Simulation summary

LiHF$_{2}$ [R$\bar{3}$m] was studied in N12, where its G$_{VRH}$ equals 22.20 GPa, its Young's modulus (Voigt–Reuss–Hill average) equals 58.74 GPa and its Poisson's ratio from the Hill-averaged bulk and shear moduli equals 0.323.
La2LiAuIn4 [Amm2] was studied in LDA (remark: doubtful: it includes the strain energy of another functional's geometry), where its formation energy from the elements equals -0.53 eV/atom.
Within SevenNet-0 (machine-learned potential), LaLuAl$_{2}$O$_{6}$ [P4/mmm] is found to have a formation energy from the elements of -3.25 eV/atom.
Pb$_{4}$SSe$_{2}$Te [R3m] (R3m order with 20% unlike pairs) was studied in GFN1-xTB (tight binding), where its atomic volume equals 26.3 A^3/atom.
Within HSE, Ti3Ni2AgAl15 [Cm] is found to have an atomic volume of 15.7 A^3/atom.
BaSrGe$_{4}$O$_{6}$ [Amm2] was studied in r²SCAN, where its atomic volume equals 17.4 A^3/atom.
MnNiAl$_{2}$ [P4/mmm] was studied in GGA-PBEsol, where its atomic volume equals 12.2 A^3/atom.
Within HSE12, CdZn$_{3}$S$_{4}$ [P$\bar{4}$m2] is found to have a calculated band gap E$_{g}$ of 3.35 eV. Experimentally, Cd0.25Zn0.75S (alloy, P63mc) has a band gap of 3.2 eV (film, optical absorption).